Computed values

With PET-MAD corrected by r2SCAN+rVV10, by classical dynamics, we obtain for tetragonal BaAg2GeS4 (I-42m) (element: Ag, temperature: 600, vacancies: 0) (remark: an upper limit) a base-10 logarithm of the tracer self-diffusion coefficient of silver at 600 K with no defects introduced (value or upper bound) of -8.35 log₁₀ of cm²/s and a log₁₀ σ_Ag (ionic, 600 K, perfect crystal, MD with DFT-corrected potential, value or upper limit) of -3.83 S/cm.

With r2SCAN+rVV10, we obtain for hexagonal La-Ir compound LaIr5 (P6/mmm) a volume of 17.6 Å³ per atom. Experimentally, it has a volume of 17.63 Å³/atom (diffraction).

With r²SCAN, we obtain for Ag2HgI4 (I-4) a ΔEf of -0.34 eV atom⁻¹.

With r²SCAN, we obtain for aluminum in the (001) face of silicon with the bromine chemical potential set to Δμ = −0.7 eV a γ_surf of 1.05 J m-2, a mean surface stress of 0.0473 N/m, a distance from a phase boundary of 0.36 eV and a segregation energy E_seg of -0.822 eV.

With RPBE, we obtain for a (001) slab of tetragonal HfSiAs (P4/nmm) a RPBE activation energy for H2O dissociation from the gas phase of 0.96 eV, an ETS for H2O dissociation in RPBE of 0.96 eV and a RPBE dissociative adsorption energy of H2O (adjacent fragments) of 0.58 eV.

Calculations on tetragonal osmium aluminum silicide (Os2Al2Si) (I4/mmm) with r²SCAN yield a volume of 13.3 Å³ per atom.

With VASP (PBEsol with hybrid band edges), we obtain for CuI, doped with 10^16.4 cm⁻³ Zn, grown at 200 °C with anion share 1 and 10^−3 bar of hydrogen, annealed at 200 °C (remark: hydrogen from H2 or its compound with the anion, whichever gives it the lower chemical potential) a log₁₀ of the hole density in cm⁻³ of 19.03 and a log10(compensating charge concentration [cm^-3]) of 16.09.

With r²SCAN, we obtain for GdAl3(BO3)4 (R32) a ΔEf of -3.07 eV atom⁻¹.

With VASP (PBEsol with hybrid band edges), we obtain for ZnSe:Li (N_Li = 10^15.87 cm⁻³, T_growth = 1000 °C, anion share = 1) a log₁₀ of the hole density in cm⁻³ of 15.86, a log₁₀(solubility/cm⁻³) of 20.82 and a thermodynamic supersaturation of -1.31 eV.

Calculations on beta-NaFeO2-type LiGaSe2 with DD-r2SCANH with spin-orbit coupling yield a theoretical energy band gap of 3.75 eV. In experiments on it, the band gap is 3.34 eV (single crystal, 298 K).

With r²SCAN, we obtain for tetragonal uranium cobalt germanide (UCo2Ge2) (I4/mmm) a net magnetic moment μ of 0.06 μB/atom.

With r2SCAN+rVV10, we obtain for orthorhombic SbO(AsO4) (P212121) a volume of 14.0 Å³ per atom. In experiments on SbO(AsO4) (P212121), the volume is 14.04 Å³/atom (diffraction).